formula & symmetry & case & expt. & theory & remark & result \\
\hline
delafossite LaCuO2 & R-3m & Ta substituting for La, 1 in 8 & - & r²SCAN+D3(BJ)-ATM & - & computed widest gap near the Fermi level 1.966 eV; computed gap between filled and empty levels 0.000 eV \\
stannite CZGeS & - & - & band gap 2.25 eV (stannite, 300 K, direct) & r²SCAN+D3(BJ)-ATM & - & computed widest gap near the Fermi level 0.826 eV; computed gap between filled and empty levels 0.826 eV \\
ZnBi$_{2}$O$_{4}$ & C2/m & substitutional lead on the bismuth site, 1 out of 8 & - & r²SCAN+rVV10 & doubtful: the cell's symmetry or starting geometry may have kept it from a lower structure & computed widest gap near the Fermi level 2.053 eV; computed gap between filled and empty levels 0.000 eV \\
CsSc$_{2}$F$_{7}$ & Cmmm & neutral native fluorine interstitial, supercell of 30 atoms & - & HSE06 & - & computed widest gap near the Fermi level 4.435 eV; computed gap between filled and empty levels 3.667 eV; net spin moment of the cell 1 μB; largest spin moment on one atom 0.495 μB \\
LiNbO3-type zinc metatitanate & - & substitutional iron on the titanium site, 1 out of 8 & undoped ZnTiO3 (R-3): band gap 3.1 eV & PBEsol & doubtful & computed widest gap near the Fermi level 0.932 eV \\
ScGaN$_{2}$ & R$\bar{3}$m & neutral missing gallium atom, supercell of 28 atoms & - & PBEsol & - & computed widest gap near the Fermi level 1.570 eV; computed gap between filled and empty levels 0.000 eV \\
Cd$_{4}$HgS$_{4}$Se & Cm & - & - & HSE06 & - & computed widest gap near the Fermi level 1.342 eV; computed gap between filled and empty levels 1.342 eV \\
ScCu$_{4}$Ga$_{3}$O$_{8}$ & P2/m & - & - & AK13 & - & computed widest gap near the Fermi level 1.667 eV; computed gap between filled and empty levels 1.667 eV \\
BaHgSnS$_{4}$ & Ama2 & substitutional lead on the barium site, 1 out of 4 & undoped BaHgSnS4 (Ama2): band gap 2.77 eV (powder) & PBEsol & - & computed widest gap near the Fermi level 1.880 eV; computed gap between filled and empty levels 1.880 eV \\
Zr$_{2}$Sn$_{3}$S$_{3}$Se$_{7}$ & Cm & neutral missing sulfur atom (next to 1 Sn and 2 Zr), supercell of 30 atoms & - & HSE06+D3(BJ) & - & computed widest gap near the Fermi level 0.282 eV; computed gap between filled and empty levels 0.000 eV \\
Na$_{2}$InRhO$_{4}$ & P2/m & substitutional cadmium on the indium site, 1 out of 4 & - & N12 & - & computed widest gap near the Fermi level 1.102 eV; computed gap between filled and empty levels 0.000 eV \\
rock-salt cadmium monosulfide & Fm$\bar{3}$m & - & CdS (P63mc): band gap 2.4 eV (bulk) & r²SCAN+rVV10 & - & computed widest gap near the Fermi level 0.730 eV; computed gap between filled and empty levels 0.730 eV \\
Rb$_{2}$Mn$_{3}$Se$_{4}$ & Ibam & neutral missing selenium atom, supercell of 36 atoms & - & HSE06 & not the ground state & computed widest gap near the Fermi level 1.632 eV; computed gap between filled and empty levels 1.632 eV; net spin moment of the cell 60 μB; largest spin moment on one atom 4.538 μB \\
InGa$_{2}$PAs$_{2}$ & P3m1 & - & - & HSE06 & - & computed widest gap near the Fermi level 0.725 eV; computed gap between filled and empty levels 0.725 eV \\
Bi2Sb2Se3Te3 & - & S substituting for Se (3-fold site) in a sheet, 1 in 6 & - & PBEsol+D3 & - & computed widest gap near the Fermi level 0.419 eV; computed gap between filled and empty levels 0.419 eV \\
ZrBrCl & - & neutral missing zirconium atom in a sheet, supercell of 36 atoms & - & HSE06 & doubtful: a hybrid seldom loses a moment, so this one has probably kept a false state from its start & computed widest gap near the Fermi level 0.474 eV; net spin moment of the cell 0.000 μB; largest spin moment on one atom 0.001 μB \\